DFT results

According to PBE, the (001) surface of Na3HF2 in C2/m (12.7 Å film) has a surface formation energy of 0.35 J/m^2.
According to RPBE, a neutral W vacancy in tetragonal WSi2 in I4/mmm (27-atom cell) has a density of states within about 0.4 eV of the Fermi energy of 0.155 states/eV per atom.
According to PW91, the (010) face of lead zinc sulfide PbZnS2 in Cm (film 3.8 angstroms in thickness) (remark: doubtful: the cells may differ in a second way, such as a distortion that only some of them made, so their differences needn't come from the stated change) has a conduction band minimum below the vacuum level of 3.07 eV.
According to SevenNet-0+D3(BJ) (machine-learned potential), an ultrathin sheet of bulk Janus 3R-MoSSe (number of layers: 3) has a cleaving energy of 0.50 J/m^2.
At the PBEsol level, a V_O⁰ center (next to 1 Cd and 3 Rh) in zinc cadmium rhodium oxide ZnCdRh4O8 in F-43m (simulation box of 28 atoms) shows an average outward displacement of the defect's nearest neighbors of -0.240 Å and a largest host-atom relaxation distance of 0.623 Å.
At the PBEsol level, the (11-20) face of InGaSbAs in R3m (film 6.5 angstroms in thickness) shows a surface formation energy of 0.58 J/m^2.
In the lab, VB (Cmcm) shows a volume of 9.16 Å³/atom (295 K, diffraction). According to PBE, the vanadium boride VB in Fm-3m has a mean atomic volume of 9.8 Å^3/atom.
According to PBE, Li2AgPd intermetallic in Fm-3m has a density of states within about 0.2 eV of the Fermi energy of 0.219 states/eV per atom and an average band velocity magnitude at E_F of 9.493 10⁵ m/s.
According to PBE, the (0001) face of trigonal Te in P3221 (film 4.0 angstroms in thickness) (remark: doubtful: it includes the strain energy of another functional's geometry) has a surface formation energy of 0.50 J/m^2.
At the PBE level, the (100) face of Na2BiSbO4 in C2 (film 14.7 angstroms in thickness) shows a mean nearest-neighbour (NN) spacing of 2.130 Å, a height difference between the highest and lowest nuclei in the film of 13.86 Å and a shortest interatomic distance of 1.986 Å.
According to PBE, a S_N center (next to 1 Hf and 5 Zr) in HfZr3C2N2 in Cm (x_S = 12.5%) has a density of states within about 0.4 eV of the Fermi energy of 0.268 states/eV per atom.
According to PET-OMAD-S (machine-learned potential), ZnHgSeTe in R3m has a mean atomic volume of 28.3 Å^3/atom.
Experiment gives undoped BN (hexagonal, P63/mmc) a band gap of 6.0 eV. At the GFN1-xTB (tight binding) level, a Si_B center in BN in I-4m2 (6.25% Si-doped, under -2% (001) epitaxial strain) shows a calculated widest DOS gap near the Fermi level E_F of 6.641 eV and a calculated gap between the highest occupied and lowest unoccupied levels of 0.000 eV.
At the MACE-MPA-0+D3(BJ) (machine-learned potential) level, a H_i⁰ center in ordered Mg0.5Zn0.5O in P-4m2 (32-atom simulation cell, with respect to the elemental phases) shows a defect formation enthalpy ΔH_f of 1.00 eV.
At the PBE level, the (11-20) surface of AgAl in R-3m (7.4 Å film) shows a density of states within about 0.2 eV of the Fermi energy of 0.344 states/eV per atom.
At the PBEsol level, Sc2In intermetallic in P63/mmc shows a formation energy per atom of -0.43 eV/atom.
According to r2SCAN, a Li_i⁰ center in tungsten oxide WO3 in P-421m (W-rich limit, 32-atom supercell) (remark: doubtful: it includes the strain energy of another functional's geometry) has a defect formation enthalpy ΔH_f of -2.35 eV.
As measured, InAs (F-43m) has a surface energy of 0.43 J/m² (single crystal, (110) face, indentation). According to PBE+D3(BJ), the (001) face of rocksalt InAs in Fm-3m (film 16.9 angstroms in thickness) (remark: doubtful: it includes the strain energy of another functional's geometry) has a surface formation energy of 0.62 J/m^2.
As measured, MgO (Fm-3m) has an ionisation energy of 9.1 eV (UPS). At the r2SCAN level, the (001) face of magnesium oxide MgO in Fm-3m (film 10.5 angstroms in thickness) shows a VBM depth below vacuum of 5.45 eV.
According to PBEsol, a V_Ta⁰ center in M'-YTaO4 (simulation box of 24 atoms) has an average outward displacement of the defect's nearest neighbors of 0.249 Å and a largest host-atom relaxation distance of 0.735 Å.
At the LDA level, a neutral Ge-on-Si antisite (site 2 of 2) in GeSi3O8 in Cmmm (24-atom cell, from the pure elements) (remark: doubtful: it includes the strain energy of another functional's geometry) shows a defect formation enthalpy ΔH_f of 3.52 eV.
At the SCAN level, O substituting for N (site 1 of 3) in ZrTi4N5 in Immm (20% O) shows a density of states within about 0.4 eV of the Fermi energy of 0.476 states/eV per atom.
According to PBE, defect chalcopyrite CdGa2Se4 in I-4 has a c44 of 26.59 GPa.
According to PET-OMAD-S (machine-learned potential), In3GaPAs3 in Pmm2 has a formation energy per atom of -0.22 eV/atom.